We ran r²SCAN on ZnYAsO in P4/nmm, #129 and found that its ρ is 5.907 g/cm3, its average nearest-neighbour interatomic distance is 2.394 Å, its lattice constant a is 3.940 Å, its c lattice constant is 8.881 Å and its average distance from Y to its 4 nearest neighbors is 2.247 Å. As measured, it has a = 3.942, c = 8.84 Å (single crystal, single-crystal X-ray diffraction).

When SnGeSi2C2 in Pmm2, #25 (superlattice with 2/2 periodicity) is calculated with r²SCAN, the ρ is 4.909 g/cm3, the average nearest-neighbour interatomic distance is 2.069 Å, the lattice constant a is 3.440 Å, the b lattice parameter is 3.451 Å, the c lattice constant is 15.47 Å and the average distance from Ge to its 4 nearest neighbors is 2.170 Å.